Simulation summary

| compound | space group | method | remark | bulk modulus divided by modulus of rigidity | longitudinal elastic wave velocity (vl) [km/s] | transverse acoustic velocity [km/s] | average sound speed v_avg [km/s] | ΘD [K] | amorphous limit of the lattice thermal conductivity [W/m·K] | measured |
|---|---|---|---|---|---|---|---|---|---|---|
| AuV2O6 | P-1 | r2SCAN+U | - | 2.12 | 3.62 | 1.95 | 2.17 | 271 | 0.73 | - |
| orthorhombic Cd₃BeO₄ | Pmn2₁, no. 31 | DFT (r2SCAN) | - | 4.18 | 5.13 | 2.19 | 2.47 | 311 | 0.95 | - |
| CsMnCl3·2H2O | Pcca | r2SCAN+U | - | 2.18 | 3.29 | 1.75 | 1.96 | 226 | 0.57 | - |
| tetragonal NdMnSbO | P4/nmm, no. 129 | DFT (r2SCAN) | - | 1.85 | 4.18 | 2.34 | 2.61 | 282 | 0.65 | - |
| monoclinic LaMg₉Zn₃ | C2/m, no. 12 | DFT (r2SCAN) | metallic, and in good metals electrons carry most of the heat | 1.29 | 5.41 | 3.34 | 3.68 | 396 | 0.88 | - |
| TiCo2Sn2 | Pmmn | DFT (r2SCAN) | metallic, and in good metals electrons carry most of the heat | 2.01 | 5.26 | 2.88 | 3.21 | 376 | 0.95 | - |
| Bi7O4(PO4)4 | P-1 | DFT (r2SCAN) | - | 1.80 | 4.12 | 2.33 | 2.59 | 322 | 0.85 | - |
| Mg3AgBi | P21/m | DFT (r2SCAN) | metallic, and in good metals electrons carry most of the heat | 2.63 | 3.50 | 1.76 | 1.97 | 205 | 0.48 | - |
| triclinic C₄H₉Br₂NO₂Pb₂ | P1̄, no. 2 | r2SCAN+rVV10 | - | 2.61 | 2.42 | 1.22 | 1.37 | 174 | 0.49 | - |
| tetragonal Zr₂Ni₂Zn | P4/mbm, no. 127 | DFT (r2SCAN) | metallic, and in good metals electrons carry most of the heat | 2.87 | 5.21 | 2.54 | 2.85 | 337 | 0.90 | - |
| C4H6CuN8 | P21/c | r2SCAN+rVV10 | - | 2.32 | 3.89 | 2.03 | 2.28 | 307 | 0.91 | - |
| tetragonal V₄PdPt₅ | P4/mmm, no. 123 | DFT (r2SCAN) | metallic, and in good metals electrons carry most of the heat | 1.94 | 4.99 | 2.76 | 3.08 | 377 | 0.99 | - |
| LaMn3Si2 | C2/m | DFT (r2SCAN) | metallic, and in good metals electrons carry most of the heat | 1.43 | 5.29 | 3.19 | 3.52 | 400 | 0.94 | - |
| orthorhombic Ca₃AlSb₃ | Pnma, no. 62 | r2SCAN+rVV10 | - | 1.55 | 4.39 | 2.58 | 2.86 | 277 | 0.56 | longitudinal speed of sound 4.17 km/s (polycrystal, 300 K, ultrasonic), transverse speed of sound 2.44 km/s (polycrystal, 300 K, ultrasonic) |
| rhombohedral Sr₂Mg₂Zn₁₅ | R3̄m, no. 166 | DFT (r2SCAN) | metallic, and in good metals electrons carry most of the heat | 1.61 | 4.44 | 2.59 | 2.87 | 331 | 0.80 | - |
| BaCa6Mg | R-3m | DFT (r2SCAN) | metallic, and in good metals electrons carry most of the heat | 2.53 | 3.50 | 1.78 | 2.00 | 171 | 0.32 | - |
| tetragonal SrNiZnGe₂ | I4̄m2, no. 119 | DFT (r2SCAN) | metallic, and in good metals electrons carry most of the heat | 1.77 | 4.65 | 2.64 | 2.93 | 330 | 0.79 | - |
| rhombohedral Cu₂MgCr₄S₈ | R3̄m, no. 166 | DFT (r2SCAN) | - | 1.78 | 6.47 | 3.67 | 4.08 | 474 | 1.2 | - |
| monoclinic Ni(IO₃)₂·4H₂O | P2₁/c, no. 14 | r2SCAN+rVV10 | - | 1.65 | 3.64 | 2.11 | 2.34 | 322 | 0.93 | - |
| tetragonal Y₂Cu₄Ga₃Sn | P4̄m2, no. 115 | DFT (r2SCAN) | metallic, and in good metals electrons carry most of the heat | 2.37 | 4.67 | 2.43 | 2.72 | 311 | 0.78 | - |
| rhombohedral Ca₄S₃ | R3̄m, no. 166 | r2SCAN+rVV10 | metallic, and in good metals electrons carry most of the heat | 1.67 | 6.04 | 3.48 | 3.87 | 390 | 0.83 | - |
| Zn4O3S | I-42m | DFT (r2SCAN) | - | 3.18 | 5.82 | 2.74 | 3.09 | 387 | 1.1 | - |
| tetragonal YCuOS | P4/nmm, no. 129 | DFT (r2SCAN) | - | 2.34 | 5.33 | 2.78 | 3.11 | 375 | 0.99 | - |
| NiCr2GeO6 | R3 | r2SCAN+U | - | 1.92 | 8.22 | 4.56 | 5.08 | 709 | 2.1 | - |